First-principles data

We ran DFT-HSE06 on a Ce atom occupying a Sc lattice site in wolframite-type ScTaO₄ (1 out of 4) and found that its theoretical max. energy gap near EF is 3.195 eV, its theoretical electronic gap between occupied and empty levels is 2.418 eV, its total spin moment per cell is 1 μB and its largest on-site spin moment is 0.974 μB.
We ran DFT-HSE06 on I substituting for Se (next to 3 Cu and 3 Hf) in Cu2HfSe3 in P-1 (1 in 12) and found that its theoretical max. energy gap near EF is 1.376 eV and its theoretical electronic gap between occupied and empty levels is 0.000 eV.
When a neutral Al monovacancy in chalcopyrite AgAlS₂ in No. 122 (periodic cell with 40 atoms) is calculated with N12-SX (remark: doubtful), the theoretical max. energy gap near EF is 2.572 eV, the total spin moment per cell is 3 μB and the largest on-site spin moment is 0.287 μB. In the lab, undoped AgAlS2 (I-42d) shows a band gap of 3.13 eV (single crystal, room-temperature gap).
We ran r²SCAN+D3(BJ)-ATM on a Sb atom occupying a Mg lattice site (site 2 of 2) in rhombohedral Mg₂ZnWO₆ in No. 146 (1 out of 8) and found that its theoretical max. energy gap near EF is 1.653 eV and its theoretical electronic gap between occupied and empty levels is 0.000 eV.
We ran PBE0 on a Cu atom occupying a Ca lattice site in α-CaF₂ (1 out of 8) and found that its theoretical max. energy gap near EF is 5.731 eV, its theoretical electronic gap between occupied and empty levels is 5.731 eV, its total spin moment per cell is 1 μB and its largest on-site spin moment is 0.852 μB. Experimentally, undoped CaF2 (Fm-3m) has a band gap of 12.0 eV.
We ran DFT-HSE06 on monoclinic Ga₂S₃ and found that its theoretical max. energy gap near EF is 2.947 eV and its theoretical electronic gap between occupied and empty levels is 2.947 eV. Measurements on it find a band gap of 2.8 eV.
We ran B3PW91 on chalcopyrite-type CuPN₂ and found that its theoretical max. energy gap near EF is 3.696 eV and its theoretical electronic gap between occupied and empty levels is 3.696 eV.
When a neutral Cs monovacancy in monoclinic CsMgInAs₂ in No. 12 (periodic cell with 30 atoms) is calculated with AM05, the theoretical max. energy gap near EF is 0.896 eV and the theoretical electronic gap between occupied and empty levels is 0.000 eV.